MACE-MPA-0 (machine-learned potential) predicts that a neutral vacant Te site in germanium(II) telluride (GeTe) (#8) ((10-10) biaxial strain ε = -1.6%, 32-atom cell, Ge-rich limit) has a formation energy of 1.7 eV.
r²SCAN predicts that SiGe3 (Cm) has a volume of 23 A^3/atom.
r²SCAN predicts that the (110) facet of 3C-carborundum (#216) (H-capped slab of thickness 4.6 Å) has an EA of 2.3 eV.
r²SCAN predicts that S substituting for C (site 2 of 3) in C5 Ti4 W1 (#166) (5% S-doped) has an average DOS within approximately ±0.4 eV of the Fermi level of 0.273 states/eV per atom.
PBE gives ordered Ba0.5Ca0.5LiZn (#38) an average DOS within approximately ±0.4 eV of the Fermi level of 0.697 states/eV per atom.
PBEsol predicts that a neutral vacant O site (site 2 of 2) in ordered Ba0.5Sr0.5NbO3 (#65) (30 atoms/cell) has an average outward relaxation of the first-neighbor shell around the defect of -0.016 Å and a maximum displacement of a host atom from its unrelaxed position of 0.066 Å.
rVV10 predicts that an atomically thin sheet of Cu1 O2 Sn1 (#99) (layer number N = 1) has an energy of cleavage of 0.4 J/m2.
In the lab, RuP4 (P-1) shows a band gap of 0.64 eV (h, triclinic, powder, 400 to 550 K, thermal gap, twice the resistivity activation energy, resistivity vs temperature). PBE predicts that triclinic ruthenium tetraphosphide has a calculated largest gap near EF of 1.109 eV and a calculated occupied-unoccupied gap of 1.109 eV.
As measured, Pd (Fm-3m) has a work function of 5.12 eV (given as minus the chemical potential of the bulk metal). WC gives the (001) facet of face-centered cubic palladium (3.9-Å-thick slab) a WF of 5.0 eV.
PBEsol predicts that the (11-20) facet of copper indium selenide (CuInSe2) (#156) (6.1-Å-thick slab) has an average nearest-neighbor distance ⟨dNN⟩ of 2.433 Å, a film thickness t from the outermost nuclear positions of 4.569 Å and a smallest interatomic separation of 2.338 Å.
r²SCAN+rVV10 predicts that the (11-20) facet of Co1 O2 Pt1 (#166) (5.7-Å-thick slab) (remark: doubtful: it includes the strain energy of another functional's geometry) has a specific surface energy of 2.3 J/m2.
PBE predicts that the (010) surface of SnSiO4 (Cmmm) (16.3 Å film) has an E_vac − E_VBM of 7.1 eV.
rSCAN gives C4 Si3 Ta1 (#156) an average DOS within approximately ±0.4 eV of the Fermi level of 0.143 states/eV per atom.
Experiment gives ScRu (Pm-3m) a volume of 16.43 Å³/atom (diffraction). PBE gives CsCl-type ScRu a volume of 17 A^3/atom.
Measurements on Cu2MnSnS4 (I-42m) find a = 5.49, c = 10.72 Å (stannite, 300 K). PBEsol predicts that stannite copper manganese tin sulfide (#121) has a unit cell dimension a of 5.418 Å and a c lattice constant of 10.69 Å.
optB86b-vdW gives a (110)-cut slab of Co2 Mn1 Si1 (ca. 8 Å thick, outermost cobalt exchanged for rhodium) a net spin moment of 1.0 Bohr magnetons per atom.
PET-MAD-S 1.6 (machine-learned potential) predicts that a sheet of SbTaS4 has a maximum phonon frequency at Γ (simulation cell) of 348.0 cm-1.
PBE gives the (110) facet of double perovskite Ba2ZnMoO6 (5.8-Å-thick slab) an E_vac − E_VBM of 5.3 eV.
PBEsol predicts that neutral antisite Co on the Fe sublattice in B1 Co1 Fe1 (#69) (36 atoms/cell) has an average DOS within approximately ±0.4 eV of the Fermi level of 0.892 states/eV per atom, a spin polarization near the Fermi level of -28.72 %, a net μ_spin per cell of 32.41 Bohr magnetons and a maximum spin magnetic moment on a single atom of 1.852 Bohr magnetons.
HSE06@PBE gives tetragonal gamma-lithium metaaluminate a calculated VBM–CBM gap of 6.3 eV.
PBEsol gives the (110) facet of niobium monophosphide (NbP) (#109) (7.0-Å-thick slab) a WF of 4.0 eV.
PET-OMat-S (machine-learned potential) gives a neutral vacant Al site in Al4 Ni1 (#12) (30-atom supercell, Ni-rich conditions) a formation energy of 0.1 eV.
B3LYP gives Ge substituting for As (site 1 of 5) in Ga5AlAs5Sb (P3m1) (20% Ge) a calculated occupied-unoccupied gap of 0.000 eV.
LDA predicts that the (010) facet of ordered Mg0.8Zn0.2O (#71) (4.2-Å-thick slab) has an E_vac − E_VBM of 5.3 eV.